Calculated properties

crystal, symmetry, system, expt., method, atomic volume [A^3/atom]
tetragonal KNaSnTe5, "I4/mcm, tetragonal", -, -, DFT (r2SCAN), 34.5
monoclinic BaTeO3, "P2_1/m, monoclinic", -, volume = 18.76 Å³/atom (diffraction), DFT (PBE), 19.4
hexagonal CsTaO2Br2, "P-62m, hexagonal", -, -, r2SCAN+rVV10, 24.8
trigonal LuCuTe2, "P3m1, trigonal", -, -, r2SCAN+D4, 27.0
Bi2InS4Cl, C2/m, -, -, r2SCAN+rVV10, 23.2
WRuB, Pnma, no spin, -, DFT (r2SCAN), 11.7
rhombohedral PdPt2Hg, "R-3m, rhombohedral", without spin polarization, -, DFT (r2SCAN), 16.3
tetragonal In2SiS4, "I-4, tetragonal", -, -, DFT (r2SCAN), 25.9
Zr6BSe3, P6322, -, -, DFT (PBE), 20.4
orthorhombic YRe2B2, "Fddd, orthorhombic", without spin polarization, -, DFT (r2SCAN), 14.9
Pb2MnReO6, R3m, -, -, r2SCAN+rVV10, 13.0
Ba2Ni5O10Br2, P-1, -, -, r2SCAN+rVV10, 16.9
tetragonal ReRuAl2, "P4/nmm, tetragonal", -, -, DFT (r2SCAN), 13.8
hexagonal LiBe(CO3)F, "P6_3, hexagonal", -, -, hybrid DFT (HSE06), 11.9
tetragonal Ba3SrCa2Mo2O12, "P-4m2, tetragonal", -, -, DFT (r2SCAN), 14.6
tetragonal Ag2WS4, "I-42m, tetragonal", -, -, DFT (r2SCAN), 25.5